DFT results

Within DFT-HSE06, triclinic CsSnS3 (P-1) is found to have a computed bandgap of 2.8 eV. As measured, it has a band gap of 2.44 eV (triclinic).
Within HSE06+D3, triclinic C16H11IS (P1) is found to have a computed bandgap of 2.3 eV.
Ge4SiC3 (Pmm2) was studied in DFT-HSE06, where its computed bandgap equals 0.7 eV.
Within BEEF-vdW, hexagonal Hf3IrPdIn3 (P-6) (-2% biaxial strain in the (11-20) plane) is found to have a computed bandgap of 0.0 eV.
tetragonal La2YO2 (I4/mmm) was studied in HSEsol+SOC, where its computed bandgap equals 0.0 eV.
Within DFT-HSE06, tetragonal PtHg8 (I4/mmm) is found to have a computed bandgap of 0.0 eV.
Within GAM, orthorhombic FePtPd3Cu3 (Pmm2) is found to have a computed bandgap of 0.0 eV.
Co2PtNi (Amm2) (-1.5% biaxial strain in the (100) plane) was studied in DFT-r2SCAN, where its computed bandgap equals 0.0 eV.
Sc4IrCoPt2 (R-3m) was studied in DFT-PBEsol, where its computed bandgap equals 0.0 eV.
Within DFT-PBEsol, cubic RuZn7 (Fm-3m) (-2% uniaxial strain along [001]) is found to have a computed bandgap of 0.0 eV.
Within DFT (LDA), monoclinic Ge7Se6Te (C2/m) is found to have a computed bandgap of 0.0 eV.
monoclinic FeCoPd4Ni5 (Cm) (+3% biaxial strain in the (001) plane, other dimensions held) was studied in DFT-HSE06, where its computed bandgap equals 0.0 eV.
triclinic AlGaV2O8 (P-1) was studied in DFT-HSE06, where its computed bandgap equals 3.3 eV.
monoclinic C10H10Br6IN2P (C2/m) was studied in GW (G₀W₀@r2SCAN), where its computed bandgap equals 3.0 eV.
Within Hartree-Fock, rhombohedral CS14 (R-3m) (at 0.5 GPa) is found to have a computed bandgap of 10.2 eV.
orthorhombic CuAg5 (Cmmm) (-3% biaxial strain in the (001) plane) was studied in DFT (LDA), where its computed bandgap equals 0.0 eV.
Within SCAN, trigonal Cd2PbS3 (P-3m1) is found to have a computed bandgap of 0.9 eV.
Within GW (G₀W₀@HSE06), monoclinic SnPtS3Se (Pm) is found to have a computed bandgap of 1.9 eV.
Within DFT-HSE06, orthorhombic La4NiPdN4 (Cmmm) is found to have a computed bandgap of 0.0 eV.
Within DFT-r2SCAN, orthorhombic Ca2CdPBi (Cmc21) is found to have a computed bandgap of 0.5 eV.
Within DFT-HSE06, Cs2MgSnSe4 (I-42m) is found to have a computed bandgap of 2.9 eV.
Within DFT (LDA), monoclinic GaNbO4 (C2/m) (+1.5% uniaxial strain along [100]) is found to have a computed bandgap of 3.7 eV.
monoclinic C28H18N2O2 (P21/c) was studied in MN15, where its computed bandgap equals 2.6 eV. As measured, C28H18N2O2 (P21/c) has an optical gap of 1.7 eV (film, UV-vis absorption edge).
Within DFT-r2SCAN, η-AuSn4 (Ccce) (+4.5% shear strain between [010] and [001]) is found to have a computed bandgap of 0.0 eV.
Within DFT-PBEsol, rhombohedral Cu2Al5 (R-3m) (+1.6% biaxial strain in the (0001) plane) is found to have a computed bandgap of 0.0 eV.
tetragonal ZrSnSe2S2 (P-4) was studied in DFT-PBEsol, where its computed bandgap equals 1.0 eV.
Within B3LYP, trigonal Sn2NiF6 (P-3) (spins alternating (10-10) planes) is found to have a computed bandgap of 4.8 eV.
Fe2WCSn (P4/mmm) (-2% biaxial strain in the (001) plane) was studied in HISS, where its computed bandgap equals 0.0 eV.
Cu2CdSiTe4 (Ama2) (+4.5% shear strain between [100] and [010]) was studied in DFT-HSE06, where its computed bandgap equals 1.2 eV.
Within QSGW, hexagonal SbSeBr (P63mc) is found to have a computed bandgap of 1.9 eV. In experiments on SbSeBr (SbSI type, Pnma), the band gap is 1.84 eV.
Within DFT (LDA), 51R-SiC (R3m) (+3.6% uniaxial strain along [0001]) is found to have a computed bandgap of 1.8 eV. In the lab, unstrained SiC (3C) shows a band gap of 2.3 eV (indirect; same value listed for 0 K and room temperature).
tetragonal MgZnO2 (I-42d) (+1.5% biaxial strain in the (001) plane, other dimensions held) was studied in DFT (LDA), where its computed bandgap equals 2.0 eV. Experiment gives MgZnO2 (alloy, P63mc) a band gap of 4.5 eV (film).